Simulation summary

crystal	symmetry	functional	cell volume per atom [A^3/atom]	expt.
tetragonal ScCuBa₂O₄	P4/mmm	hybrid DFT (HSE06)	17	-
tetragonal GaFe₈	I4/mmm	DFT (r2SCAN)	12	-
Ba2SnS4	P21/c	DFT (r2SCAN)	29	Ba2SnS4 (Pna21): volume 29.54 Å³/atom (diffraction)
trigonal Ga₂Pt₂Mg	P3̄m1	DFT (r2SCAN)	17	-